Computed values

- CaMgS₂ (R3̄m): HSE calculated min. direct gap 4.75 eV
- CaCo₂B₂ (I4/mmm): r²SCAN atomic volume 12.4 Å^3/atom
- PrAg₅Al₇ (Imm2): r²SCAN (remark: 4f moments left out) total magnetic moment per atom 0.00 μB per atom
- BaSbO₃ (Fm3̄m): HSE calculated min. direct gap 2.70 eV; vs lab value: smallest direct gap = 2.54 eV (breathing-distorted cubic perovskite, powder, 300 K, diffuse reflectance spectroscopy)
- LiCaH₃ (R3̄c): the RPA on a reaction (on r2SCAN's orbitals, with some energies from r2SCAN) (remark: from its rivals) average E_des for full H₂ desorption at the RPA level 1.85 eV per molecule
- TiB (titanium monoboride) (Pnma), (301) surface plane: r²SCAN E_vac − EF 4.09 eV
- Fe₆Zn₅ (C2/m): r²SCAN bulk modulus 123 GPa
- SrYScTe4 (P2/m): r²SCAN formation energy per atom -1.68 eV/atom
- KInO₂ (R3̄m): r²SCAN calculated band-gap energy 2.84 eV
- ZrWN₂ (P4/mmm): r²SCAN atomic volume 11.0 Å^3/atom
- perovskite-type CdVO₃: r2SCAN+DMFT at 600 K relative spectral weight of the magnetic ions at the poorer edge of that gap 0.00 %
- YCoNi (Imma), (101) surface: r²SCAN E_surf 1.67 J/m^2
- SrLaFeO₄(001) slab (I4mm): r2SCAN+U (remark: may be polar) E_surf 1.12 J/m^2
- Mn₂CoB₂ (P4/mbm), double counting: fixed, bands: r2scan, kelvin: 600: r2SCAN+DMFT at 600 K with a fixed double counting, paramagnetic calculated paramagnetic-phase band gap from dynamical mean-field theory 0.0 eV, DMFT local moment m_loc on long timescales 0.99 Bohr magnetons, maximum root-mean-square z component of the instantaneous local moment in DMFT 2.17 Bohr magnetons
- KHCO₂ (potassium formate) (Cmcm): the RPA on formation and cohesion (on r2SCAN's orbitals) formation energy in the random phase approximation -1.39 eV/atom; vs lab value: formation enthalpy = -679.7 kJ/mol (298.15 K, critically evaluated thermochemical data)
- K₂C₂O₄ (dipotassium oxalate) (Pbam): r²SCAN ρ_calc 2.44 g cm⁻³, decomposition energy (negative if stable) 33 meV/atom, atomization energy per atom 5.20 eV/atom